At the GGA-PBE level, a neutral oxygen monovacancy (next to 1 Ge and 2 Sn) in ordered Sn0.5Si0.25Ge0.25O2 in Immm, #71 (supercell of 24 atoms) shows a mean outward shift of the defect site's first shell of neighbours of -0.071 Å and a largest shift of a host atom of 0.092 Å. At the MACE-MPA-0 (machine-learned potential) level, pilsenite (Bi4Te3) in R-3m shows a volume of 36.4 Å³ per atom. In the lab, it shows a volume of 34.22 Å³/atom (diffraction). According to GGA-PBEsol, the (11-20) surface of Ca2NCl in R-3m (5.4 Å film) has a computed smallest direct gap of 0.763 eV. According to GGA-PBE, ordered Sc0.5In0.5N in Pmmn, #59 has a hole mass (harmonic mean over directions) of 0.575 m_e.